crystal  space group  system  functional  remark  result  experiment
Ti2NbCo2Al3  Pmm2, #25  -  GGA-PBE  -  formation energy -0.36 eV/atom  -
IrSb3  Im-3  +1.6% uniaxial strain along [111], other dimensions held  MACE-MPA-0+D3(BJ) (machine-learned potential)  -  energy relative to the unstrained cell 4.037 meV/atom; uniaxial stress, positive in tension 3.161 GPa  -
CsScBr3  P6_3/mmc, #194  -  SevenNet-l3i5 (machine-learned potential)  -  formation energy -1.78 eV/atom  -
ordered Hf0.5Ti0.5O2  I4_1md, #109  +2.25% biaxial strain in the (001) plane  GGA-PBEsol  -  calculated band gap 2.42 eV  Hf0.5Ti0.5O2 (orthorhombic, Pbcn): optical gap 3.42 eV (film, annealed, indirect allowed transition, XPS Hf:Ti 0.38:0.62, optical absorption)
Zn2HfSnO6  R3, #146  +0.8% biaxial strain in the (10-10) plane  GGA-PBE  -  volume 12.0 Å³/atom  -
Na4SrSe2F2  P4/mmm  -  r²SCAN+rVV10  -  calculated band gap 1.52 eV  -
Ta2TiCo9  P-3m1  -1.2% uniaxial strain along [0001]  EAM (force field)  -  energy relative to the unstrained cell 1.501 meV/atom; uniaxial stress, positive in tension -3.200 GPa  -
Al8P7As  Cm  -  GLLB-SC  doubtful  electron effective mass 0.24 m_e  -
L21 MnFe2Al  -  +1.6% uniaxial strain along [110]  CHGNet 0.3.0 (machine-learned potential)  not the ground state  energy relative to the unstrained cell 1.026 meV/atom; uniaxial stress, positive in tension 1.923 GPa  -
SnMgO2  P4/nmm, #129  -  PET-OMat-S+D3(BJ) (machine-learned potential)  -  volume 14.5 Å³/atom  -
Sr2Ga3Al5  P2  at 4 GPa  GGA-PBEsol  -  lattice constant a 6.074 Å; lattice constant b 6.093 Å; lattice constant c 6.198 Å; density 4.289 g/cm³; mean distance to the nearest neighbour 2.687 Å; shortest distance from Sr to its first shell of neighbours 3.237 Å  -
thiospinel CuTi2S4  -  +2% biaxial strain in the (001) plane  GFN1-xTB (tight binding)  -  density of states within about 0.4 eV of the Fermi level 1.028 states/eV per atom; energy relative to the unstrained cell 4.717 meV/atom; mean in-plane stress, positive in tension 2.014 GPa  -
Ba3HfTi2O9  P-3m1  -  r2SCAN meta-GGA  doubtful  hole mass (harmonic mean over directions) 1.222 m_e  -
vacancy-ordered double perovskite Rb2WCl6  Fm-3m, #225  -  GGA-PBEsol  -  lattice constant a 9.853 Å; density 3.940 g/cm³; mean distance to the nearest neighbour 2.610 Å  a = 10 Å (K2PtCl6 type, X-ray powder diffraction)
PdF2-type MgF2  -  -  HSE06 hybrid DFT  -  calculated smallest direct gap 9.330 eV  MgF2 (P42/mnm): band gap 12.0 eV
WP2  I4/mmm  on the lattice of WAs2  DFT-LDA  -  calculated band gap 0.00 eV  unstrained WP2 (Cmc21): band gap 0 eV (a metal, no gap)
HfO2  P4_2/mnm, #136  on the lattice of TiO2  HSE06 hybrid DFT  -  calculated smallest direct gap 5.959 eV  unstrained HfO2 (monoclinic, P21/c): smallest direct gap 5.61 eV (powder, 300 K, diffuse reflectance)
Cr3CuN  P-4m2, #115  on the lattice of Cr3AgN  GGA-PBE  -  magnetic moment 0.00 μB/atom  -
Rb2PbCdBr6  P4/mmm, #123  -  GGA-PBEsol  -  formation energy -1.33 eV/atom  -
Hf3GeO8  Amm2, #38  -  MACE-MPA-0 (machine-learned potential)  -  formation energy -3.11 eV/atom  -
AlBN2  Amm2, #38  -  r2SCAN meta-GGA  -  calculated smallest direct gap 3.573 eV  -
GeSb2S4  R3m, #160  -1.6% biaxial strain in the (0001) plane  DFT-LDA  -  energy relative to the unstrained cell 4.122 meV/atom; mean in-plane stress, positive in tension -1.932 GPa  -
B1 ScN  -  -  GGA-PBEsol  without LO-TO splitting  highest zone-center phonon 305 cm-1  ScN (Fm-3m): highest zone-centre phonon 340.7 cm⁻¹ (film, spectroscopic ellipsometry)
TaVS5  I4mm, #107  -  GGA-PBEsol  -  density of states within about 0.2 eV of the Fermi level 0.572 states/eV per atom  -
GaAl3O6  R-3  -2% biaxial strain in the (0001) plane  GGA-PBE  -  calculated band gap 4.91 eV  GaAl3O6 (alloy, R-3c): band gap 7.88 eV (film, XPS energy-loss onset)
zincblende CdTe  F-43m, #216  at 1 GPa  HSE06@PBE  -  calculated smallest direct gap 1.523 eV  CdTe (zincblende, F-43m) at ambient pressure: band gap 1.43 eV (298 K)
Y2HfTiO7  Cm, #8  -  GGA-PBE  -  hole mass (harmonic mean over directions) 1.557 m_e  -
Li3Ru3PdO8  R-3m  on the lattice of Li3Fe3PdO8  LDA+U  doubtful: differences from other cells or methods may come from unequal k-meshes, smearings or other settings  density of states within about 0.4 eV of the Fermi level 0.481 states/eV per atom; spin polarisation near the Fermi level -34.29 %; largest spin moment on one atom 0.888 μB  -
BiTaCl8  P2  -  PBE+D3(BJ)  -  mean distance from the Bi site to its 2 nearest neighbours 2.472 Å  -
TlAlO2  Fd-3m, #227  -  HSE06@PBE  -  calculated smallest direct gap 3.754 eV  -
Li4SbFe3O8  C2/m, #12  -  r2SCAN meta-GGA  -  magnetic moment 0.25 μB/atom  -
Mo  Im-3m  at 3 GPa  CHGNet 0.3.0 (machine-learned potential)  -  volume 15.7 Å³/atom  Mo (Im-3m) at ambient pressure: volume 15.58 Å³/atom (diffraction)